Calculated properties

crystal; symmetry; case; method; remark; result; measured
trigonal Ga4TeSe2S; P3m1, #156; -; PBE0@PBE; -; calculated band gap E_g 1.7 eV; -
B2 NiTi; Pm-3m; -; PET-OMat-S (machine-learned potential); -; "shear modulus (VRH average) 32.61 GPa; polycrystalline Young's modulus (Hill) 91.39 GPa; stiffness matrix element C11 179.0 GPa; stiffness matrix element C12 141.8 GPa; stiffness matrix element C44 47.54 GPa; VRH Poisson's ratio 0.401"; "Young's modulus 83 GPa (austenite), C11 180 GPa (B2), C12 150 GPa (B2), C44 40 GPa (B2), Poisson's ratio 0.33 (austenite, typical value for wire); NiTi (phase not stated): shear modulus 27 GPa (parent (austenite) phase)"
trigonal ReZrSe3Te; P3m1, #156; under 6 GPa pressure; r²SCAN+D3(BJ); -; calculated band gap E_g 0.0 eV; -
trigonal ordered Cd0.5Zn0.5S; P3m1, #156; (0001) in-plane biaxial strain of +4.5%, no out-of-plane cell relaxation; DFT (PBEsol); -; calculated band gap E_g 1.0 eV; -
cubic Ta3Ge; Pm-3n, #223; keeping the V3Ge lattice; DFT (PBE); -; "mean NN distance 2.453 Å; ⟨d_NN⟩ (Ta site, 14-fold coordination) 2.768 Å"; -
trigonal GaIn5P6; P3m1, #156; ε_[0001] = +0.75%, uniaxial; DFT (PBEsol); -; "length of lattice vector a 4.099 Å; c-axis length 20.29 Å; ρ_calc 4.666 g/cm³; mean NN distance 2.497 Å; distance from gallium to the closest atom in its first coordination shell 2.362 Å; distance from Ga to its farthest first-shell neighbor 2.469 Å"; -
tetragonal HfAl2SrO6; P4/mmm, #123; -; LAK; doubtful: it includes the strain energy of another functional's geometry; formation energy -3.2 eV per atom; -
D022 tantalum trialuminide; I4/mmm, #139; -; r2SCAN meta-GGA; -; volume per atom 16 A^3/atom; volume 15.75 Å³/atom (293 K, diffraction)
HfZrS4; P-3m1; at 2 GPa; PBE0@PBE; -; calculated band gap E_g 2.0 eV; -
tetragonal magnesium oxide; P4_2/mnm, #136; keeping the ZnO lattice; PET-OMAD-S (machine-learned potential); without LO-TO splitting; highest optical phonon frequency at Γ 602 cm-1; unstrained MgO (rocksalt, Fm-3m): highest zone-centre phonon 396 cm⁻¹ (single crystal, 300 K, infrared spectroscopic ellipsometry)
hexagonal ordered Na0.5Li0.5S; P6_3/mmc, #194; -; DFT (PBEsol); -; volume per atom 19 A^3/atom; -
MoTa2VO8; Cm; +1% biaxial strain in the (001) plane; rev-vdW-DF2; -; "density of states within about 0.4 eV of the Fermi energy 0.343 states/eV per atom; spin polarisation in the vicinity of the Fermi level -15.73 %; maximum local spin moment 1.902 Bohr magnetons"; -
Ru3Al; Immm; -; DFT (PBEsol); -; "length of lattice vector a 2.887 Å; b-axis lattice constant 4.321 Å; c-axis length 8.553 Å; ρ_calc 10.28 g/cm³; mean NN distance 2.505 Å"; -
tetragonal Zn6MoV; P4/mmm, #123; -; PET-MAD-S 1.6 (machine-learned potential); -; volume per atom 14 A^3/atom; -
trigonal VGaCGe; P3m1, #156; -; MACE-MPA-0 (machine-learned potential); -; formation energy 0.2 eV per atom; -
trigonal hafnium ditelluride; P-3m1, #164; (0001) in-plane biaxial strain of +1%; PBE+D3(BJ); -; "density of states within about 0.2 eV of the Fermi energy 0.278 states/eV per atom; avg. Fermi velocity v_F 4.769 10⁵ m/s; strain-induced change in total energy 1.539 meV per atom; mean biaxial stress (tension positive) 0.835 GPa"; -
rhombohedral PtCrK4F12; R-3m, #166; (0001) in-plane biaxial strain of +0.5%; DFT (PBE); -; "length of lattice vector a 6.017 Å; c-axis length 29.23 Å; ρ_calc 3.431 g/cm³; mean NN distance 2.143 Å; distance from fluorine to the closest atom in its first coordination shell 1.844 Å; distance from F to its farthest first-shell neighbor 1.963 Å"; -
orthorhombic Si9C; Imm2, #44; sheared by +4.5% between the [001] and [010] axes; Tersoff (force field); -; "strain-induced change in total energy 9.086 meV per atom; shear stress 3.659 GPa"; -
rhombohedral Mg3CdSSe3; R3m, #160; -; PET-OMAD-S+D3(BJ) (machine-learned potential); -; formation energy -1.1 eV per atom; -
orthorhombic Al2GaPAs2; Imm2, #44; -; TPSS; doubtful; effective mass of electrons 0.33 mₑ; -
Hf2Zr2VN5; R-3m; -; DFT (PBE); -; density of states within about 0.2 eV of the Fermi energy 0.409 states/eV per atom; -
orthorhombic Fe5SiC2; Fmm2, #42; -; DFT (PBE); -; formation energy 0.1 eV per atom; -
trigonal ordered Mg0.5Zn0.5O; P3m1, #156; -; DFT (PBE); -; static k value 8; -
trigonal Ga3B3N5Sb; P3m1, #156; -; r²SCAN+rVV10; -; density of states within about 0.4 eV of the Fermi energy 0.065 states/eV per atom; -